Simulation summary

We ran r²SCAN on W3MoGe2Si6 (C2/m) (-1% biaxial strain in the (100) plane) and found that its unit-cell parameter a is 8.556 angstrom, its lattice parameter b is 3.207 angstrom, its lattice constant c is 12.41 angstrom, its ρ is 9.782 g cm⁻³, its average nearest-neighbor distance is 2.591 angstrom and its minimum first-shell coordination distance d_min of Si is 2.580 angstrom.
When Sn₃Si₄Ge₇ (R3m) (biaxially strained by +1.5% in the (0001) plane) is calculated with GGA-PBE, the unit-cell parameter a is 4.207 angstrom, the lattice constant c is 70.79 angstrom, the ρ is 4.485 g cm⁻³, the average nearest-neighbor distance is 2.489 angstrom, the minimum first-shell coordination distance d_min of Ge is 2.416 angstrom and the longest Ge–neighbour distance in the first coordination sphere is 2.688 angstrom.
We ran GGA-PBEsol on InGa4BN6 (P3m1) and found that its unit-cell parameter a is 3.146 angstrom, its lattice constant c is 15.55 angstrom, its ρ is 6.088 g cm⁻³ and its average nearest-neighbor distance is 1.859 angstrom.
When Ag₅InSn₂ (Pmm2) (biaxially strained by +2.4% in the (010) plane) is calculated with GGA-PBE, the unit-cell parameter a is 4.990 angstrom, the lattice parameter b is 6.193 angstrom, the lattice constant c is 5.442 angstrom, the ρ is 8.803 g cm⁻³, the average nearest-neighbor distance is 3.003 angstrom and the minimum first-shell coordination distance d_min of In is 2.999 angstrom.
When Mo₂S₃Se (P3m1) is calculated with PBE+D3(BJ), the unit-cell parameter a is 3.179 angstrom, the lattice constant c is 12.23 angstrom, the ρ is 5.694 g cm⁻³, the average nearest-neighbor distance is 2.421 angstrom, the minimum first-shell coordination distance d_min of Se is 2.518 angstrom and the longest Se–neighbour distance in the first coordination sphere is 2.518 angstrom.
We ran rev-vdW-DF2 on Sn₃GeO₄ (Cm) and found that its unit-cell parameter a is 5.025 angstrom, its lattice parameter b is 4.622 angstrom, its lattice constant c is 11.83 angstrom, its ρ is 5.956 g cm⁻³, its average nearest-neighbor distance is 2.081 angstrom and its ∠(a, c) of the conventional cell is 91.31 degrees.
We ran GGA-PBEsol on a 2D sheet of TiSnSe₄ and found that its unit-cell parameter a is 3.577 angstrom, its lattice parameter b is 6.524 angstrom, its average nearest-neighbor distance is 2.583 angstrom, its vertical distance between the top and bottom atoms is 3.149 angstrom, its minimum first-shell coordination distance d_min of Sn is 2.686 angstrom and its longest Sn–neighbour distance in the first coordination sphere is 2.735 angstrom.
When SiGe (Imm2) is calculated with GGA-PBE, the unit-cell parameter a is 3.953 angstrom, the lattice parameter b is 13.05 angstrom, the lattice constant c is 6.843 angstrom, the ρ is 3.790 g cm⁻³, the average nearest-neighbor distance is 2.409 angstrom and the minimum first-shell coordination distance d_min of Si is 2.391 angstrom.
We ran LDA on V2W3C2N3 (Pm) and found that its unit-cell parameter a is 4.869 angstrom, its lattice parameter b is 2.741 angstrom, its lattice constant c is 7.444 angstrom, its ρ is 12.72 g cm⁻³, its average nearest-neighbor distance is 2.111 angstrom and its ∠(a, c) of the conventional cell is 109.0 degrees.
We ran GGA-PBE on HfNi6Si6 (P6/mmm) and found that its unit-cell parameter a is 4.939 angstrom and its lattice constant c is 7.571 angstrom.
We ran PBE+D3(BJ) on BiSb₃SeTe₅ (R3m) and found that its unit-cell parameter a is 4.263 angstrom, its lattice constant c is 59.18 angstrom, its ρ is 6.906 g cm⁻³, its average nearest-neighbor distance is 3.008 angstrom, its minimum first-shell coordination distance d_min of Bi is 3.042 angstrom and its longest Bi–neighbour distance in the first coordination sphere is 3.246 angstrom.
We ran r²SCAN on Co₂Al₅ (P6₃/mmc) (biaxially strained by -1.5% in the (0001) plane) and found that its unit-cell parameter a is 7.491 angstrom, its lattice constant c is 7.570 angstrom, its ρ is 4.564 g cm⁻³, its average nearest-neighbor distance is 2.342 angstrom, its minimum first-shell coordination distance d_min of Co is 2.302 angstrom and its longest Co–neighbour distance in the first coordination sphere is 2.834 angstrom. As measured, unstrained Co2Al5 (D8_11 type, P63/mmc) has a = 7.68, c = 7.61 Å. As measured, unstrained Co2Al5 (P63/mmc) has a density of 4.329 g/cm³ (X-ray).
We ran rVV10 on TaVSn₂S₆TeSe (P3m1) and found that its unit-cell parameter a is 3.627 angstrom, its lattice constant c is 24.38 angstrom, its ρ is 5.189 g cm⁻³, its average nearest-neighbor distance is 2.569 angstrom, its minimum first-shell coordination distance d_min of S is 2.375 angstrom and its longest S–neighbour distance in the first coordination sphere is 2.596 angstrom.
When TiSiO4 (P2) (-0.8% uniaxial strain along [010]) is calculated with GGA-PBEsol, the unit-cell parameter a is 5.820 angstrom, the lattice parameter b is 5.288 angstrom, the lattice constant c is 9.253 angstrom, the ρ is 2.448 g cm⁻³, the average nearest-neighbor distance is 1.676 angstrom and the minimum first-shell coordination distance d_min of O is 1.626 angstrom.
We ran GGA-PBEsol on RuNiSi₄ (R3̄m) (at 6 gigapascals) and found that its unit-cell parameter a is 3.813 angstrom, its lattice constant c is 19.22 angstrom, its ρ is 5.601 g cm⁻³, its average nearest-neighbor distance is 2.323 angstrom, its minimum first-shell coordination distance d_min of Ru is 2.381 angstrom and its longest Ru–neighbour distance in the first coordination sphere is 2.424 angstrom.
When GeSi2 (P-3m1) (+1% biaxial strain in the (0001) plane) is calculated with GGA-PBEsol, the unit-cell parameter a is 3.934 angstrom, the lattice constant c is 9.484 angstrom, the ρ is 3.365 g cm⁻³, the average nearest-neighbor distance is 2.369 angstrom, the minimum first-shell coordination distance d_min of Si is 2.351 angstrom and the longest Si–neighbour distance in the first coordination sphere is 2.404 angstrom.
When PbSnSeTe (P4/mmm) (uniaxial strain ∥ [110]: +1%) is calculated with LDA, the unit-cell parameter a is 4.384 angstrom, the lattice constant c is 6.135 angstrom, the ρ is 7.500 g cm⁻³, the average nearest-neighbor distance is 3.068 angstrom, the minimum first-shell coordination distance d_min of Se is 3.068 angstrom and the longest Se–neighbour distance in the first coordination sphere is 3.116 angstrom.
When Hf₂ZrTiO₈ (I4̄2m) (biaxially strained by +2% in the (001) plane) is calculated with GGA-PBE, the unit-cell parameter a is 5.146 angstrom, the lattice constant c is 10.39 angstrom, the ρ is 7.531 g cm⁻³, the average nearest-neighbor distance is 2.003 angstrom, the minimum first-shell coordination distance d_min of Ti is 1.875 angstrom and the longest Ti–neighbour distance in the first coordination sphere is 1.875 angstrom.
We ran GGA-PBE on elpasolite Cs2LiLaCl6 (Fm-3m) (at 1 GPa) and found that its unit-cell parameter a is 10.67 angstrom, its ρ is 3.410 g cm⁻³, its average nearest-neighbor distance is 2.833 angstrom, its minimum first-shell coordination distance d_min of La is 2.763 angstrom, its longest La–neighbour distance in the first coordination sphere is 2.763 angstrom and its volumetric strain is -4.727 %. In the lab, Cs2LiLaCl6 (elpasolite (cubic K2NaAlF6 type), Fm-3m) at ambient pressure shows a = 10.724 Å (powder X-ray diffraction). In the lab, Cs2LiLaCl6 (elpasolite, Fm-3m) shows a density of 3.3 g/cm³ (single crystal, Ce-doped).
When BaHfZn₂ (P4/mmm) (uniaxial strain ∥ [110]: -2%) is calculated with GGA-PBEsol, the unit-cell parameter a is 3.375 angstrom, the lattice constant c is 7.834 angstrom, the ρ is 8.312 g cm⁻³, the average nearest-neighbor distance is 2.937 angstrom, the minimum first-shell coordination distance d_min of Hf is 2.792 angstrom and the longest Hf–neighbour distance in the first coordination sphere is 2.820 angstrom.
When Ti₃CuAl₂ (P2/m) (biaxially strained by +2% in the (001) plane) is calculated with GGA-PBE, the unit-cell parameter a is 4.924 angstrom, the lattice parameter b is 2.918 angstrom, the lattice constant c is 6.693 angstrom, the ρ is 4.512 g cm⁻³, the average nearest-neighbor distance is 2.679 angstrom and the minimum first-shell coordination distance d_min of Ti is 2.692 angstrom.
We ran GGA-PBEsol on Mn₆SiSnC₂ (P4/mmm) (biaxially strained by +1.2% in the (001) plane) and found that its unit-cell parameter a is 5.427 angstrom, its lattice constant c is 3.748 angstrom, its ρ is 7.527 g cm⁻³, its average nearest-neighbor distance is 2.051 angstrom, its minimum first-shell coordination distance d_min of Si is 2.613 angstrom and its longest Si–neighbour distance in the first coordination sphere is 2.714 angstrom.
When MoVSe₄ (P6̄m2) (biaxially strained by -1.5% in the (0001) plane) is calculated with rev-vdW-DF2, the unit-cell parameter a is 3.259 angstrom, the lattice constant c is 12.90 angstrom, the ρ is 6.476 g cm⁻³, the average nearest-neighbor distance is 2.503 angstrom, the minimum first-shell coordination distance d_min of Se is 2.476 angstrom and the longest Se–neighbour distance in the first coordination sphere is 2.531 angstrom.
We ran r²SCAN on stannite Cu2HgSiTe4 (I-42m) (-0.75% uniaxial strain along [110]) and found that its unit-cell parameter a is 6.128 angstrom, its lattice constant c is 11.90 angstrom, its ρ is 6.436 g cm⁻³, its average nearest-neighbor distance is 2.593 angstrom, its minimum first-shell coordination distance d_min of Cu is 2.568 angstrom and its longest Cu–neighbour distance in the first coordination sphere is 2.570 angstrom. In experiments on unstrained Cu2HgSiTe4 (stannite, I-42m), the density is 6.551 g/cm³ (300 K, X-ray). In experiments on unstrained Cu2HgSiTe4 (tetragonal, I-42m), a = 6.092, c = 11.831 Å.
When WMoO₆ (Imma) is calculated with LDA, the unit-cell parameter a is 7.456 angstrom, the lattice parameter b is 7.457 angstrom, the lattice constant c is 7.818 angstrom, the ρ is 5.742 g cm⁻³, the average nearest-neighbor distance is 1.811 angstrom and the minimum first-shell coordination distance d_min of W is 1.750 angstrom.
When Ruddlesden-Popper Sr2TiO4 (I4/mmm) (-2% biaxial strain in the (110) plane) is calculated with GGA-PBE, the unit-cell parameter a is 3.912 angstrom, the lattice constant c is 12.43 angstrom, the ρ is 5.016 g cm⁻³, the average nearest-neighbor distance is 2.098 angstrom, the minimum first-shell coordination distance d_min of Ti is 1.956 angstrom and the longest Ti–neighbour distance in the first coordination sphere is 1.980 angstrom. As measured, unstrained Sr2TiO4 (I4/mmm) has a density of 4.7 g/cm³. As measured, unstrained Sr2TiO4 (K2NiF4 type, I4/mmm) has a = 3.88, c = 12.6 Å (X-ray diffraction).
We ran r²SCAN on ZrO2 (Pca21) (+2% biaxial strain in the (001) plane) and found that its unit-cell parameter a is 5.391 angstrom, its lattice parameter b is 5.177 angstrom, its lattice constant c is 5.045 angstrom, its ρ is 5.813 g cm⁻³, its average nearest-neighbor distance is 2.080 angstrom and its minimum first-shell coordination distance d_min of O is 2.056 angstrom. Experiment gives ZrO2 (Pca21) a = 5.26, b = 5.068, c = 5.077 Å (diffraction, on the paper's own axes). Experiment gives unstrained ZrO2 (phase not stated) a density of 6.1 g/cm³ (ceramic, hot isostatically pressed).
When HfTi₂VO₈ (Pmmm) (uniaxial strain ∥ [001]: -3%) is calculated with GGA-PBEsol, the unit-cell parameter a is 3.049 angstrom, the lattice parameter b is 6.506 angstrom, the lattice constant c is 6.348 angstrom, the ρ is 5.977 g cm⁻³, the average nearest-neighbor distance is 1.935 angstrom and the minimum first-shell coordination distance d_min of O is 1.912 angstrom.
We ran GGA-PBEsol on scandium orthotantalate (ScTaO₄) (P4̄m2) (at 7.5 gigapascals) and found that its unit-cell parameter a is 3.455 angstrom, its lattice constant c is 5.055 angstrom, its ρ is 7.977 g cm⁻³, its average nearest-neighbor distance is 2.009 angstrom, its minimum first-shell coordination distance d_min of Ta is 1.976 angstrom and its longest Ta–neighbour distance in the first coordination sphere is 1.976 angstrom.
When InGa₃O₆ (R3) (biaxially strained by +1.2% in the (0001) plane) is calculated with GGA-PBEsol, the unit-cell parameter a is 5.197 angstrom, the lattice constant c is 13.57 angstrom, the ρ is 6.593 g cm⁻³, the average nearest-neighbor distance is 1.968 angstrom, the minimum first-shell coordination distance d_min of Ga is 1.941 angstrom and the longest Ga–neighbour distance in the first coordination sphere is 2.114 angstrom.
When Pb₆S₅Se (P3̄m1) is calculated with GGA-PBEsol, the unit-cell parameter a is 4.196 angstrom, the lattice constant c is 20.57 angstrom, the ρ is 7.847 g cm⁻³ and the average nearest-neighbor distance is 2.961 angstrom.
When FePt2Ni (Cmmm) (+1% biaxial strain in the (001) plane) is calculated with GGA-PBEsol, the unit-cell parameter a is 5.455 angstrom, the lattice parameter b is 7.248 angstrom, the lattice constant c is 2.677 angstrom, the ρ is 15.84 g cm⁻³, the average nearest-neighbor distance is 2.633 angstrom and the minimum first-shell coordination distance d_min of Fe is 2.633 angstrom. Measurements on unstrained FePt2Ni (ferronickelplatinum, P4/mmm) find a density of 15.39 g/cm³ (calculated from X-ray cell).